CdSn3Se7 in R-3, No. 148 by r²SCAN+rVV10 -> cell volume per atom 26.6 Å^3/atom
MgAl2GeO6 in R3, No. 146 by r²SCAN -> cell volume per atom 9.0 Å^3/atom
Ti16NbRu15 in Fm-3m, (331) surface by r²SCAN -> specific surface energy 2.91 J/m2
Nb3P2N2 in P-6m2, (0001) surface, slab: large by learned potential, on a structure that it relaxed and DFT didn't -> CO adsorption energy from a machine learning potential (structure relaxed with that potential, not DFT) -0.97 eV
HfTiO4 in C2/m, No. 12 by r²SCAN -> cell volume per atom 12.7 Å^3/atom
La15AgO24 in I4/m, No. 87 by HSE -> calculated band gap E_g 2.55 eV
Mg2CuZn3(11-20) surface in R-3m, No. 166 by r²SCAN -> specific surface energy 1.27 J/m2
Mg5Bi2Te2 in P-4m2, No. 115 by r²SCAN+rVV10 -> shear modulus G 16 GPa, Young's modulus (Y) 42 GPa
ScVC2 in P63/mmc, No. 194 by r²SCAN -> magnetic moment per atom 0.00 μB per atom
wurtz-stannite Li2CdGeO4 by HSE -> calculated minimum direct band gap 4.36 eV, calculated band gap with SOC 4.21 eV, ρ 4.67 g/cm3, decomposition energy ΔE_d (compound minus competing phases) -41 meV per atom
Hf2N2Te in P42/mmc, No. 131 by r²SCAN -> shear modulus G 48 GPa, Young's modulus (Y) 126 GPa
MoO3(001) surface in P4/nmm, No. 129 by r²SCAN -> VBM depth below vacuum 7.55 eV [experiment: MoO3 (Pnma): ionisation energy = 9.5 eV]
GeB31CN31(11-20) surface in R3m, No. 160 by r²SCAN -> specific surface energy 2.78 J/m2
Ru2TaSn in I4/mmm by r²SCAN -> ρ 13.05 g/cm3, decomposition energy ΔE_d (compound minus competing phases) -7 meV per atom, atomisation energy per atom 6.30 eV/atom, electronic density of states at the Fermi level N(E_F) 0.34 per eV per atom
InGaN2 in P-4 by HSE -> calculated band gap E_g 1.22 eV [experiment: In0.5Ga0.5N (alloy, wurtzite, P63mc): band gap = 1.75 eV (film, 295 K, optical absorption)]
Cs5Na4Te4 in I4/mmm by r²SCAN+rVV10 -> formation energy -1.13 eV/atom
Li2BaSiS4 in I-42m, No. 121 by an estimate of Ce³⁺'s light (r²SCAN+U ΔSCF and a learned potential's force constants, scaled to measurement) -> estimated Ce³⁺ 5d→4f emission energy 3.14 eV
H-type La2Si2O7 in P-1, No. 2 by HSE -> clamped-ion dielectric permittivity ε(∞) 3.24, lowest optical phonon frequency at Γ 47 1/cm, ω_max(Γ) with LO–TO splitting 1068 1/cm
BiAl3Te6 in P-31c, No. 163 by r²SCAN -> ρ 3.85 g/cm3, decomposition energy ΔE_d (compound minus competing phases) 4 meV per atom, atomisation energy per atom 3.15 eV/atom
Al8NbMo3N16H8 in P63/mmc by GGA-PBEsol -> cell volume per atom 9.5 Å^3/atom
ScTiTaOs4Al in P4/mmm, No. 123 by GGA-PBEsol -> cell volume per atom 14.9 Å^3/atom
La2Mn3O9 in P-3c1, No. 165 by r²SCAN -> magnetic moment per atom 0.00 μB per atom
CuBS2 in Pna21, No. 33 by a fit to the RPA's screening (on r²SCAN's bands) -> screening wave vector 1.38 Å⁻¹
Mg4ZnO5 in I4/m, No. 87 by r²SCAN -> formation energy -2.69 eV/atom